Relaxed structures from a DFT study of interstitial Mn in ZrO2 (Pca21)

They can include metastable forms and reference structures, such as a clean host or a free molecule. Learned potentials proposed many of the starting structures, and made any amorphous part.

A periodic cell (MnO64Zr32, charge -3, net moment 2 μB), relaxed in HSE06:
97
Lattice="10.5722 0 0 5.2861 -10.1442 0 5.2861 0 -10.1948" pbc="T T T"
Zr 18.68 -6.251 -10.183
Zr 13.39 -6.229 -10.165
Zr 10.801 -3.88 -10.155
O 19.923 -9.926 -8.997
O 12.017 -0.172 -8.991
O 6.74 -0.148 -8.984
O 14.665 -9.963 -8.935
O 12.09 -5.202 -8.888
O 17.327 -5.228 -8.939
O 9.411 -4.898 -8.914
O 14.722 -4.899 -8.892
O 13.917 -2.188 -8.603
O 6.057 -2.832 -8.471
O 11.295 -7.923 -8.412
O 16.577 -7.94 -8.422
O 8.646 -7.257 -8.393
O 13.942 -7.297 -8.395
O 8.658 -2.188 -8.368
O 11.343 -2.865 -8.341
Zr 5.08 -1.184 -7.756
Zr 13.052 -8.981 -7.663
Zr 18.337 -8.974 -7.685
Zr 10.45 -1.162 -7.68
Zr 10.429 -6.252 -7.626
Zr 15.7 -6.293 -7.637
Zr 7.756 -3.87 -7.645
Zr 13.168 -3.753 -7.524
O 9.132 -9.935 -6.466
O 6.553 -0.232 -6.457
O 11.761 -0.117 -6.474
O 14.482 -9.928 -6.41
O 6.541 -5.31 -6.423
O 11.774 -5.245 -6.358
O 14.375 -5.058 -6.373
O 9.148 -4.876 -6.38
O 14.92 -2.558 -6.367
O 12.489 -7.968 -5.871
O 9.833 -7.265 -5.864
O 9.927 -2.215 -5.889
O 7.227 -7.944 -5.846
O 15.154 -7.305 -5.817
O 7.207 -2.907 -5.841
O 12.528 -2.9 -5.73
Zr 10.704 -9.042 -5.094
Zr 16.074 -8.991 -5.135
Zr 8.117 -6.265 -5.124
Zr 13.338 -6.316 -5.096
Zr 5.403 -4.021 -5.083
Zr 10.758 -3.883 -5.104
Mn 5.786 -1.606 -5.06
Zr 8.245 -1.166 -5.097
Zr 13.689 -1.233 -4.987
O 12 -0.189 -3.86
O 14.69 -9.928 -3.833
O 6.685 -5.321 -3.825
O 11.973 -5.28 -3.823
O 9.34 -4.873 -3.839
O 14.575 -4.887 -3.786
O 6.761 -0.121 -3.848
O 9.241 -9.753 -3.733
O 5.994 -7.945 -3.269
O 11.293 -7.911 -3.275
O 13.938 -7.263 -3.278
O 8.617 -7.2 -3.257
O 11.258 -2.917 -3.256
O 8.682 -2.18 -3.283
O 6.027 -2.95 -3.219
O 3.251 -2.157 -3.063
Zr 7.734 -8.945 -2.564
Zr 13.051 -8.943 -2.572
Zr 10.385 -6.256 -2.563
Zr 7.752 -3.887 -2.581
Zr 5.067 -1.179 -2.558
Zr 10.464 -1.168 -2.594
Zr 5.121 -6.248 -2.547
Zr 13.02 -3.915 -2.526
O 14.464 -9.937 -1.332
O 6.507 -5.254 -1.263
O 11.773 -5.25 -1.274
O 3.858 -4.896 -1.254
O 9.134 -4.878 -1.258
O 1.229 -0.163 -1.299
O 6.52 -0.144 -1.314
O 9.135 -9.958 -1.241
O 7.229 -2.86 -0.78
O 9.899 -2.171 -0.786
O 7.227 -7.914 -0.72
O 12.519 -7.931 -0.74
O 4.584 -7.262 -0.745
O 9.87 -7.26 -0.736
O 1.937 -2.897 -0.713
O 4.595 -2.213 -0.638
Zr 8.104 -1.159 -0.111
Zr 10.736 -8.959 -0.035
Zr 5.478 -8.938 -0.03
Zr 10.736 -3.869 -0.011
Zr 2.835 -1.212 -0.008

A periodic cell (MnO64Zr32, charge +3, net moment 4 μB), relaxed in DD-RSH-CAM:
97
Lattice="10.5722 0 0 5.2861 -10.1442 0 5.2861 0 -10.1948" pbc="T T T"
Zr 18.734 -6.168 -10.173
Zr 10.757 -3.838 -10.186
Zr 13.455 -1.243 -10.166
Zr 10.696 -8.937 -10.13
Zr 16.525 -8.854 -10.128
Zr 8.031 -1.408 -10.128
Mn 13.838 -8.806 -10.004
O 14.978 -9.94 -9.056
O 12.385 -9.993 -9.047
O 20.173 -10.077 -8.86
O 12.052 -5.157 -8.897
O 17.352 -5.145 -8.905
O 14.696 -4.963 -8.914
O 9.417 -4.873 -8.896
O 12.319 -0.022 -8.889
O 13.898 -7.446 -8.623
O 6.159 -2.674 -8.584
O 8.714 -7.299 -8.472
O 11.364 -2.749 -8.472
O 16.736 -7.813 -8.379
O 14.018 -2.299 -8.423
O 8.716 -2.214 -8.409
O 11.298 -7.864 -8.335
Zr 10.384 -6.256 -7.603
Zr 15.719 -6.248 -7.625
Zr 7.787 -3.868 -7.61
Zr 13.034 -3.845 -7.58
Zr 10.442 -1.175 -7.63
Zr 18.451 -8.862 -7.482
Zr 5.115 -1.291 -7.538
Zr 12.977 -8.799 -7.328
O 14.345 -10.033 -6.387
O 6.424 -5.227 -6.363
O 14.382 -4.93 -6.358
O 6.406 -0.091 -6.393
O 11.704 -0.109 -6.382
O 9.067 -10.043 -6.276
O 11.719 -5.217 -6.34
O 9.061 -4.926 -6.332
O 14.919 -7.419 -6.072
O 9.702 -7.378 -5.925
O 7.086 -2.802 -5.942
O 12.411 -2.833 -5.885
O 4.472 -2.288 -5.867
O 9.786 -2.255 -5.921
O 17.668 -7.889 -5.81
O 12.327 -7.855 -5.714
Zr 15.947 -8.951 -5.122
Zr 5.414 -3.898 -5.059
Zr 10.671 -3.876 -5.063
Zr 8.059 -1.231 -5.096
Zr 10.627 -8.97 -5.014
Zr 8.07 -6.264 -5.035
Zr 13.352 -6.205 -5.043
Zr 13.318 -1.246 -5.045
O 6.697 -0.185 -3.853
O 11.952 -0.183 -3.861
O 14.625 -9.989 -3.829
O 11.989 -5.256 -3.798
O 6.717 -5.21 -3.808
O 9.368 -4.953 -3.795
O 14.637 -4.925 -3.817
O 9.318 -10.004 -3.746
O 13.986 -7.313 -3.372
O 8.662 -2.252 -3.385
O 11.285 -7.97 -3.259
O 5.999 -7.912 -3.349
O 8.668 -7.332 -3.318
O 6.008 -2.831 -3.319
O 11.304 -2.841 -3.349
O 3.375 -2.249 -3.322
Zr 7.681 -8.997 -2.656
Zr 13.088 -8.994 -2.62
Zr 7.769 -3.859 -2.558
Zr 13.029 -3.906 -2.576
Zr 5.123 -6.269 -2.528
Zr 10.421 -6.319 -2.509
Zr 5.112 -1.213 -2.509
Zr 10.395 -1.183 -2.535
O 11.768 -5.259 -1.252
O 6.506 -5.214 -1.259
O 3.858 -4.875 -1.275
O 9.151 -4.896 -1.275
O 6.499 -0.163 -1.278
O 1.062 -0.082 -1.302
O 8.872 -10.017 -1.234
O 14.36 -9.985 -1.245
O 12.665 -7.835 -0.86
O 12.436 -2.889 -0.857
O 7.283 -7.87 -0.763
O 4.65 -7.241 -0.754
O 7.2 -2.843 -0.792
O 9.835 -2.255 -0.815
O 4.524 -2.212 -0.766
O 9.902 -7.394 -0.702
Zr 8.061 -6.043 -0.003
Zr 10.747 -3.895 -0.012

A periodic cell (MnO64Zr32, charge +1, net moment 2 μB), relaxed in DD-RSH-CAM with forces of up to 0.13 eV/Å left:
97
Lattice="10.5722 0 0 5.2861 -10.1442 0 5.2861 0 -10.1948" pbc="T T T"
Zr 10.692 -8.936 -10.164
Zr 18.687 -6.229 -10.192
Zr 10.738 -3.861 -10.177
Zr 13.401 -1.205 -10.182
Zr 16.238 -8.931 -10.14
Zr 8.085 -1.293 -10.143
Mn 13.763 -8.735 -9.959
O 14.763 -10.021 -8.91
O 20.012 -10.002 -8.894
O 12.038 -5.192 -8.912
O 17.324 -5.213 -8.923
O 9.403 -4.915 -8.918
O 14.678 -4.919 -8.925
O 6.816 -0.125 -8.908
O 12.132 -0.137 -8.883
O 13.891 -7.362 -8.516
O 11.275 -7.919 -8.39
O 16.648 -7.888 -8.388
O 8.674 -7.302 -8.444
O 6.057 -2.82 -8.444
O 11.327 -2.816 -8.43
O 8.695 -2.268 -8.42
O 13.977 -2.24 -8.413
Zr 18.391 -8.932 -7.587
Zr 10.406 -6.271 -7.631
Zr 15.7 -6.263 -7.648
Zr 7.773 -3.897 -7.628
Zr 13.049 -3.853 -7.616
Zr 5.136 -1.208 -7.626
Zr 10.433 -1.198 -7.613
Zr 13.002 -8.955 -7.486
O 6.442 -5.236 -6.38
O 11.739 -5.218 -6.365
O 9.094 -4.93 -6.362
O 14.392 -4.924 -6.379
O 11.738 -0.141 -6.363
O 9.103 -10.005 -6.333
O 14.383 -10.019 -6.33
O 6.434 -0.142 -6.341
O 15.07 -7.338 -5.951
O 9.802 -7.317 -5.885
O 7.184 -2.849 -5.874
O 12.47 -2.84 -5.871
O 4.542 -2.242 -5.875
O 9.83 -2.241 -5.87
O 7.181 -7.92 -5.84
O 12.423 -7.886 -5.812
Zr 15.996 -8.949 -5.102
Zr 8.084 -6.266 -5.077
Zr 13.372 -6.242 -5.083
Zr 5.439 -3.88 -5.097
Zr 10.719 -3.884 -5.075
Zr 8.082 -1.217 -5.061
Zr 13.371 -1.214 -5.081
Zr 10.695 -8.941 -5.046
O 9.372 -9.99 -3.777
O 14.676 -9.982 -3.802
O 6.741 -5.211 -3.822
O 12.037 -5.224 -3.822
O 9.39 -4.927 -3.818
O 14.676 -4.914 -3.831
O 6.74 -0.152 -3.818
O 12.017 -0.164 -3.835
O 13.974 -7.298 -3.352
O 6.019 -7.903 -3.348
O 11.308 -7.924 -3.3
O 8.676 -7.311 -3.339
O 6.026 -2.815 -3.333
O 11.309 -2.837 -3.323
O 3.386 -2.23 -3.324
O 8.673 -2.218 -3.315
Zr 7.732 -8.955 -2.62
Zr 13.082 -8.956 -2.565
Zr 7.765 -3.855 -2.562
Zr 13.052 -3.884 -2.562
Zr 5.125 -6.256 -2.546
Zr 10.417 -6.282 -2.519
Zr 5.133 -1.199 -2.526
Zr 10.426 -1.176 -2.525
O 6.483 -5.198 -1.278
O 11.765 -5.218 -1.276
O 3.839 -4.895 -1.281
O 9.141 -4.837 -1.29
O 6.503 -0.18 -1.279
O 1.143 -0.092 -1.278
O 9.019 -9.958 -1.218
O 14.393 -9.967 -1.249
O 12.538 -7.863 -0.829
O 7.182 -7.816 -0.829
O 4.578 -7.274 -0.782
O 9.836 -7.253 -0.758
O 12.468 -2.854 -0.802
O 7.206 -2.846 -0.771
O 4.555 -2.218 -0.776
O 9.862 -2.199 -0.757
Zr 8.089 -6.086 -0.03
Zr 10.746 -3.869 -0.002

A periodic cell (MnO64Zr32, charge +1, net moment 4 μB), relaxed in DD-RSH-CAM with forces of up to 0.13 eV/Å left:
97
Lattice="10.5722 0 0 5.2861 -10.1442 0 5.2861 0 -10.1948" pbc="T T T"
Zr 10.699 -8.925 -10.168
Zr 10.728 -3.855 -10.173
Zr 13.417 -1.204 -10.182
Zr 16.335 -8.953 -10.112
Zr 8.099 -1.327 -10.127
Mn 13.863 -8.678 -10.026
O 14.814 -10.088 -8.93
O 20.048 -10.011 -8.892
O 12.028 -5.188 -8.907
O 17.312 -5.208 -8.918
O 9.394 -4.914 -8.913
O 14.667 -4.909 -8.93
O 6.892 -0.043 -8.931
O 12.174 -0.174 -8.84
O 8.683 -7.309 -8.455
O 6.08 -2.786 -8.475
O 11.296 -7.896 -8.384
O 16.671 -7.885 -8.369
O 13.907 -7.329 -8.448
O 11.329 -2.83 -8.424
O 8.699 -2.292 -8.416
O 13.988 -2.251 -8.409
Zr 15.685 -6.266 -7.652
Zr 18.402 -8.926 -7.571
Zr 10.396 -6.262 -7.63
Zr 7.766 -3.907 -7.622
Zr 13.048 -3.855 -7.614
Zr 5.131 -1.216 -7.619
Zr 10.45 -1.206 -7.612
Zr 12.987 -8.903 -7.418
O 6.439 -5.237 -6.368
O 11.739 -5.228 -6.359
O 9.086 -4.93 -6.355
O 14.395 -4.918 -6.372
O 6.425 -0.128 -6.352
O 9.096 -10.018 -6.334
O 14.365 -10.013 -6.342
O 11.732 -0.143 -6.348
O 15.056 -7.342 -5.951
O 9.791 -7.326 -5.897
O 7.168 -2.843 -5.881
O 12.455 -2.844 -5.878
O 4.532 -2.248 -5.887
O 9.818 -2.244 -5.857
O 7.18 -7.927 -5.824
O 12.411 -7.891 -5.777
Zr 15.984 -8.951 -5.107
Zr 8.08 -6.269 -5.065
Zr 13.379 -6.221 -5.07
Zr 5.436 -3.881 -5.087
Zr 10.708 -3.89 -5.069
Zr 8.079 -1.221 -5.064
Zr 13.36 -1.224 -5.084
Zr 10.668 -8.947 -5.04
O 9.347 -9.995 -3.803
O 14.663 -9.984 -3.81
O 6.738 -5.217 -3.815
O 12.033 -5.227 -3.819
O 9.386 -4.936 -3.812
O 14.675 -4.923 -3.828
O 6.722 -0.154 -3.83
O 11.996 -0.185 -3.837
O 6.008 -7.911 -3.363
O 13.978 -7.298 -3.358
O 11.29 -7.933 -3.296
O 8.671 -7.32 -3.332
O 6.021 -2.824 -3.33
O 11.301 -2.841 -3.322
O 3.386 -2.245 -3.343
O 8.666 -2.211 -3.317
Zr 7.709 -8.979 -2.637
Zr 13.08 -8.957 -2.579
Zr 13.047 -3.885 -2.565
Zr 7.748 -3.838 -2.564
Zr 5.128 -6.268 -2.537
Zr 10.41 -6.294 -2.506
Zr 5.117 -1.179 -2.524
Zr 10.423 -1.172 -2.528
O 9.015 -10.051 -1.306
O 14.4 -9.953 -1.252
O 6.473 -5.179 -1.277
O 11.748 -5.208 -1.274
O 3.83 -4.894 -1.284
O 9.128 -4.827 -1.293
O 6.54 -0.207 -1.284
O 1.14 -0.084 -1.278
O 7.146 -7.786 -0.86
O 12.561 -7.828 -0.878
O 4.576 -7.258 -0.776
O 7.216 -2.854 -0.753
O 12.473 -2.857 -0.809
O 4.559 -2.232 -0.782
O 9.866 -2.195 -0.765
O 9.821 -7.243 -0.728
Zr 13.396 -6.222 -0.003
Zr 8.056 -6.036 -0.042
Zr 10.743 -3.865 -0.005

A periodic cell (MnO64Zr32, net moment 1 μB), relaxed in DD-RSH-CAM with forces of up to 0.12 eV/Å left:
97
Lattice="10.5722 0 0 5.2861 -10.1442 0 5.2861 0 -10.1948" pbc="T T T"
Zr 16.244 -8.94 -10.151
Zr 18.705 -6.246 -10.176
Zr 16.055 -3.858 -10.174
Zr 10.717 -3.832 -10.169
Zr 13.411 -1.18 -10.184
Zr 10.815 -8.958 -10.108
Zr 8.057 -1.167 -10.128
Mn 13.796 -8.651 -10.013
O 14.679 -9.99 -8.909
O 19.941 -9.972 -8.899
O 12.021 -5.198 -8.901
O 17.321 -5.25 -8.917
O 9.396 -4.908 -8.909
O 14.661 -4.91 -8.92
O 12.075 -0.172 -8.88
O 6.607 -0.378 -8.774
O 13.882 -7.343 -8.527
O 16.633 -7.913 -8.378
O 8.66 -7.283 -8.402
O 5.986 -2.933 -8.353
O 11.298 -2.834 -8.396
O 8.665 -2.253 -8.393
O 13.943 -2.238 -8.401
O 11.258 -7.953 -8.345
Zr 15.692 -6.268 -7.652
Zr 12.961 -9.026 -7.581
Zr 18.384 -8.956 -7.604
Zr 10.397 -6.262 -7.616
Zr 7.753 -3.89 -7.627
Zr 13.04 -3.865 -7.605
Zr 5.088 -1.222 -7.613
Zr 10.399 -1.197 -7.613
O 6.446 -5.26 -6.365
O 11.736 -5.221 -6.352
O 9.097 -4.933 -6.361
O 14.386 -4.936 -6.371
O 11.738 -0.154 -6.366
O 9.099 -10.018 -6.336
O 14.383 -10.021 -6.347
O 6.434 -0.165 -6.294
O 9.822 -7.309 -5.866
O 15.099 -7.325 -5.933
O 12.475 -2.849 -5.853
O 9.838 -2.237 -5.853
O 7.204 -7.942 -5.83
O 12.457 -7.902 -5.83
O 7.199 -2.871 -5.836
O 4.535 -2.26 -5.821
Zr 15.999 -8.953 -5.115
Zr 8.089 -6.27 -5.081
Zr 13.377 -6.268 -5.073
Zr 5.445 -3.901 -5.08
Zr 10.726 -3.883 -5.064
Zr 8.078 -1.203 -5.069
Zr 13.378 -1.219 -5.067
Zr 10.734 -8.934 -5.047
O 9.384 -9.989 -3.791
O 14.687 -9.985 -3.814
O 6.763 -5.214 -3.806
O 12.052 -5.22 -3.808
O 9.4 -4.924 -3.815
O 14.697 -4.926 -3.808
O 12.02 -0.165 -3.833
O 6.755 -0.149 -3.794
O 6.028 -7.905 -3.358
O 11.329 -7.916 -3.295
O 8.697 -7.307 -3.342
O 13.987 -7.302 -3.332
O 6.021 -2.817 -3.308
O 11.306 -2.84 -3.306
O 3.377 -2.217 -3.29
O 8.673 -2.208 -3.3
Zr 13.108 -8.966 -2.553
Zr 7.749 -8.944 -2.64
Zr 7.763 -3.842 -2.551
Zr 5.141 -6.275 -2.51
Zr 10.434 -6.268 -2.521
Zr 13.052 -3.872 -2.52
Zr 5.131 -1.189 -2.515
Zr 10.428 -1.172 -2.515
O 14.424 -9.987 -1.274
O 6.475 -5.166 -1.266
O 11.777 -5.219 -1.265
O 3.844 -4.893 -1.261
O 9.149 -4.821 -1.291
O 6.533 -0.189 -1.274
O 1.203 -0.124 -1.274
O 9.088 -9.89 -1.242
O 7.195 -7.76 -0.891
O 12.556 -7.881 -0.813
O 9.86 -7.228 -0.753
O 1.894 -2.839 -0.763
O 4.547 -2.178 -0.754
O 4.599 -7.282 -0.746
O 7.204 -2.839 -0.747
O 9.866 -2.195 -0.734
Zr 8.09 -6.049 -0.024

A periodic cell (MnO64Zr32, net moment 3 μB), relaxed in DD-RSH-CAM with forces of up to 0.20 eV/Å left:
97
Lattice="10.5722 0 0 5.2861 -10.1442 0 5.2861 0 -10.1948" pbc="T T T"
Zr 18.694 -6.242 -10.181
Zr 16.041 -3.867 -10.179
Zr 10.711 -3.832 -10.156
Zr 13.416 -1.177 -10.181
Zr 16.309 -8.958 -10.123
Zr 10.78 -8.931 -10.116
Mn 13.862 -8.57 -10.053
Zr 8.066 -1.249 -10.141
O 14.68 -10.043 -8.907
O 19.953 -9.972 -8.898
O 17.302 -5.254 -8.918
O 12.01 -5.194 -8.9
O 9.383 -4.915 -8.905
O 14.645 -4.88 -8.929
O 6.641 -0.36 -8.817
O 12.085 -0.208 -8.848
O 16.644 -7.924 -8.357
O 8.658 -7.287 -8.406
O 13.91 -7.278 -8.45
O 5.995 -2.924 -8.368
O 11.295 -2.844 -8.383
O 8.664 -2.284 -8.41
O 13.949 -2.232 -8.391
O 11.252 -7.952 -8.344
Zr 15.667 -6.274 -7.658
Zr 12.954 -9.015 -7.57
Zr 18.387 -8.957 -7.595
Zr 10.392 -6.261 -7.61
Zr 7.745 -3.909 -7.619
Zr 13.037 -3.857 -7.6
Zr 5.103 -1.221 -7.628
Zr 10.41 -1.195 -7.608
O 6.446 -5.258 -6.357
O 11.733 -5.221 -6.352
O 9.093 -4.938 -6.356
O 14.387 -4.928 -6.368
O 11.744 -0.16 -6.35
O 9.109 -10.023 -6.344
O 14.384 -10.02 -6.346
O 6.436 -0.171 -6.312
O 9.813 -7.313 -5.868
O 15.107 -7.317 -5.915
O 7.213 -7.953 -5.813
O 12.449 -7.903 -5.816
O 7.195 -2.867 -5.837
O 12.472 -2.852 -5.846
O 4.535 -2.26 -5.837
O 9.833 -2.244 -5.847
Zr 15.993 -8.958 -5.12
Zr 10.732 -8.936 -5.054
Zr 8.084 -6.272 -5.071
Zr 13.38 -6.271 -5.081
Zr 5.444 -3.9 -5.081
Zr 10.718 -3.889 -5.058
Zr 8.084 -1.205 -5.07
Zr 13.382 -1.22 -5.074
O 9.371 -9.986 -3.811
O 14.681 -9.984 -3.812
O 6.756 -5.221 -3.799
O 12.05 -5.228 -3.815
O 9.395 -4.926 -3.81
O 14.693 -4.925 -3.806
O 12.011 -0.182 -3.822
O 6.748 -0.149 -3.807
O 6.021 -7.917 -3.365
O 11.319 -7.921 -3.295
O 8.692 -7.309 -3.331
O 13.991 -7.301 -3.335
O 6.02 -2.82 -3.31
O 11.303 -2.847 -3.294
O 3.381 -2.226 -3.302
O 8.678 -2.198 -3.292
Zr 7.739 -8.958 -2.652
Zr 13.106 -8.962 -2.559
Zr 7.75 -3.826 -2.558
Zr 5.146 -6.282 -2.51
Zr 10.429 -6.277 -2.515
Zr 13.056 -3.891 -2.544
Zr 5.126 -1.167 -2.521
Zr 10.433 -1.166 -2.512
O 9.082 -9.978 -1.288
O 14.436 -9.974 -1.273
O 11.768 -5.21 -1.272
O 6.465 -5.146 -1.267
O 3.838 -4.893 -1.263
O 9.14 -4.799 -1.296
O 6.56 -0.21 -1.279
O 1.223 -0.1 -1.249
O 7.157 -7.725 -0.91
O 12.568 -7.859 -0.844
O 1.91 -2.858 -0.762
O 4.556 -2.195 -0.757
O 4.59 -7.266 -0.745
O 9.854 -7.199 -0.727
O 7.216 -2.844 -0.73
O 9.881 -2.181 -0.728
Zr 8.061 -5.986 -0.033

A periodic cell (MnO64Zr32, charge -1), relaxed in DD-RSH-CAM with forces of up to 0.16 eV/Å left:
97
Lattice="10.5722 0 0 5.2861 -10.1442 0 5.2861 0 -10.1948" pbc="T T T"
Zr 16.202 -8.949 -10.153
Zr 18.708 -6.262 -10.168
Zr 13.347 -6.111 -10.178
Zr 16.05 -3.861 -10.168
Zr 10.702 -3.819 -10.167
Zr 13.416 -1.17 -10.19
Zr 10.939 -8.952 -10.082
Mn 13.813 -8.575 -10.062
Zr 8.044 -1.097 -10.139
O 14.702 -9.969 -8.937
O 19.938 -9.965 -8.913
O 17.319 -5.254 -8.908
O 12.001 -5.207 -8.883
O 9.383 -4.894 -8.9
O 14.654 -4.894 -8.911
O 12.069 -0.171 -8.894
O 6.581 -0.42 -8.765
O 13.926 -7.302 -8.479
O 16.636 -7.916 -8.386
O 8.661 -7.268 -8.383
O 11.296 -2.837 -8.389
O 8.659 -2.226 -8.383
O 13.937 -2.234 -8.397
O 11.264 -7.933 -8.313
O 5.973 -2.95 -8.34
Zr 12.972 -9.014 -7.653
Zr 15.688 -6.264 -7.652
Zr 18.389 -8.96 -7.623
Zr 10.392 -6.24 -7.604
Zr 7.748 -3.874 -7.627
Zr 13.043 -3.871 -7.606
Zr 5.075 -1.219 -7.611
Zr 10.399 -1.194 -7.621
O 14.393 -10.016 -6.379
O 9.095 -4.922 -6.352
O 14.385 -4.934 -6.36
O 11.75 -0.16 -6.378
O 9.105 -10.017 -6.35
O 6.451 -5.255 -6.349
O 11.737 -5.215 -6.34
O 6.447 -0.16 -6.299
O 9.831 -7.299 -5.859
O 15.118 -7.312 -5.911
O 9.847 -2.23 -5.852
O 7.215 -7.941 -5.848
O 12.474 -7.898 -5.821
O 7.2 -2.862 -5.836
O 12.48 -2.849 -5.85
O 4.537 -2.262 -5.815
Zr 16.011 -8.956 -5.13
Zr 10.752 -8.929 -5.059
Zr 8.09 -6.273 -5.078
Zr 13.385 -6.275 -5.059
Zr 5.451 -3.903 -5.062
Zr 10.729 -3.878 -5.058
Zr 8.08 -1.19 -5.09
Zr 13.381 -1.212 -5.069
O 9.399 -10.002 -3.824
O 14.686 -9.987 -3.838
O 6.784 -5.214 -3.791
O 12.056 -5.222 -3.794
O 9.415 -4.93 -3.809
O 14.719 -4.939 -3.791
O 12.022 -0.167 -3.839
O 6.764 -0.149 -3.797
O 6.02 -7.905 -3.394
O 8.706 -7.317 -3.35
O 11.326 -7.917 -3.288
O 13.982 -7.306 -3.309
O 6.017 -2.822 -3.299
O 11.303 -2.845 -3.305
O 3.372 -2.226 -3.294
O 8.666 -2.219 -3.316
Zr 7.751 -8.947 -2.618
Zr 13.104 -8.971 -2.546
Zr 5.158 -6.298 -2.479
Zr 10.421 -6.272 -2.522
Zr 13.046 -3.867 -2.496
Zr 7.766 -3.844 -2.525
Zr 5.12 -1.182 -2.519
Zr 10.413 -1.177 -2.53
O 14.407 -10.022 -1.31
O 9.095 -9.916 -1.294
O 11.755 -5.238 -1.253
O 6.444 -5.135 -1.255
O 9.13 -4.875 -1.28
O 1.198 -0.154 -1.296
O 6.521 -0.184 -1.271
O 3.823 -4.898 -1.248
O 7.168 -7.712 -0.999
O 12.552 -7.903 -0.789
O 1.882 -2.839 -0.757
O 4.54 -2.177 -0.76
O 9.848 -2.218 -0.751
O 4.599 -7.279 -0.726
O 9.841 -7.304 -0.732
O 7.199 -2.83 -0.739

A periodic cell (MnO64Zr32, charge -1, net moment 2 μB), relaxed in DD-RSH-CAM:
97
Lattice="10.5722 0 0 5.2861 -10.1442 0 5.2861 0 -10.1948" pbc="T T T"
Zr 18.692 -6.247 -10.183
Zr 10.709 -3.833 -10.165
Zr 16.06 -3.847 -10.19
Zr 13.404 -1.174 -10.185
Zr 10.809 -8.961 -10.109
Zr 16.26 -8.962 -10.128
Zr 8.086 -1.185 -10.133
Mn 13.767 -8.644 -10.036
O 14.666 -10.011 -8.87
O 19.926 -9.963 -8.907
O 12.011 -5.201 -8.896
O 17.305 -5.249 -8.917
O 9.382 -4.909 -8.909
O 14.648 -4.866 -8.927
O 6.6 -0.334 -8.803
O 12.064 -0.217 -8.845
O 16.642 -7.919 -8.366
O 8.653 -7.28 -8.4
O 13.918 -7.253 -8.447
O 6 -2.917 -8.367
O 11.295 -2.853 -8.386
O 8.673 -2.269 -8.368
O 13.947 -2.224 -8.388
O 11.256 -7.933 -8.344
Zr 15.667 -6.266 -7.661
Zr 18.377 -8.959 -7.607
Zr 10.397 -6.256 -7.62
Zr 7.75 -3.896 -7.624
Zr 13.04 -3.857 -7.608
Zr 5.103 -1.205 -7.632
Zr 10.396 -1.198 -7.611
Zr 12.982 -9 -7.55
O 9.113 -10.017 -6.36
O 6.449 -5.256 -6.352
O 11.742 -5.226 -6.352
O 9.096 -4.931 -6.357
O 14.391 -4.925 -6.368
O 11.753 -0.163 -6.356
O 14.406 -10.016 -6.319
O 6.445 -0.166 -6.296
O 9.822 -7.306 -5.867
O 15.112 -7.319 -5.913
O 12.478 -2.857 -5.851
O 7.214 -7.949 -5.826
O 12.452 -7.891 -5.788
O 7.202 -2.87 -5.831
O 4.548 -2.256 -5.836
O 9.84 -2.241 -5.831
Zr 16.003 -8.964 -5.119
Zr 10.735 -8.931 -5.057
Zr 8.087 -6.271 -5.079
Zr 13.391 -6.26 -5.068
Zr 5.446 -3.899 -5.071
Zr 10.725 -3.891 -5.062
Zr 8.084 -1.206 -5.064
Zr 13.388 -1.218 -5.09
O 9.375 -9.994 -3.84
O 14.688 -9.987 -3.804
O 6.77 -5.224 -3.797
O 12.058 -5.224 -3.808
O 9.402 -4.934 -3.812
O 14.713 -4.941 -3.803
O 6.75 -0.151 -3.797
O 12.02 -0.181 -3.842
O 6.023 -7.918 -3.375
O 11.313 -7.926 -3.288
O 8.69 -7.315 -3.341
O 13.988 -7.304 -3.322
O 6.023 -2.83 -3.308
O 11.296 -2.847 -3.313
O 3.382 -2.23 -3.318
O 8.668 -2.205 -3.293
Zr 7.747 -8.966 -2.65
Zr 13.103 -8.964 -2.549
Zr 5.154 -6.297 -2.493
Zr 10.423 -6.284 -2.508
Zr 13.05 -3.87 -2.522
Zr 7.751 -3.835 -2.549
Zr 5.122 -1.164 -2.523
Zr 10.436 -1.172 -2.516
O 9.143 -9.958 -1.339
O 14.428 -9.976 -1.27
O 6.47 -5.155 -1.261
O 11.767 -5.228 -1.267
O 3.836 -4.901 -1.264
O 9.146 -4.81 -1.292
O 6.563 -0.214 -1.274
O 1.194 -0.107 -1.3
O 7.138 -7.736 -0.928
O 12.55 -7.862 -0.839
O 12.441 -2.852 -0.804
O 4.57 -2.208 -0.776
O 4.579 -7.279 -0.736
O 9.826 -7.215 -0.736
O 7.218 -2.853 -0.728
O 9.861 -2.18 -0.73
Zr 8.087 -6.021 -0.014
